r2SCAN gives CaCu5-type Ni5Y a formation energy of -0.29 eV/atom. Experiment gives it a formation enthalpy of -204.6 kJ/mol (298 K, experimental value quoted from Pasturel et al.).
r²SCAN+U predicts that orthorhombic FeO3Y has a bulk modulus of 194 GPa.
r2SCAN gives B3Ca3InO9 in R-3 a density of 3.67 g/cm³, an energy above competing phases of 26 meV/atom and a cohesive energy of 6.15 eV/atom.
AMSET (on r²SCAN's bands) gives AlSe3Y in Pm a mobility of electrons in the cell of 16.2 cm²/(V s) and a mobility of holes in the cell of 5.9 cm²/(V s).